Computed values

Formula & Space group & Case & experimental value & Theory & Remark & Result \\
\hline
tetradymite-type Sb$_2$SeTe$_2$ & - & - & band gap 0.34 eV (296 K, optical transmission) & HSE06+D3 & - & calculated minimum direct band gap 0.270 eV \\
C$_4$H$_5$N$_3$O$_2$ & P1 & at 2 gigapascals & - & sX-LDA & - & calculated E$_g$ 2.6 eV \\
AgSn2Sb & R-3m & -1.5% biaxial strain in the (0001) plane, other dimensions held & - & DFT (LDA) & - & calculated E$_g$ 0.0 eV \\
Cr$_{13}$CoIr$_2$ & P4/mmm & - & - & DFT (r2SCAN) & doubtful & second-order elastic constant C$_{13}$ 86.55 GPa; second-order elastic constant C$_{33}$ 262.3 GPa; second-order elastic constant C$_{44}$ 125.6 GPa; largest local magnetic moment (spin contribution) 2.688 Bohr magnetons; ν$_{VRH}$ 0.198; longitudinal wave speed c$_L$ in a polycrystal 5.713 km s⁻¹ \\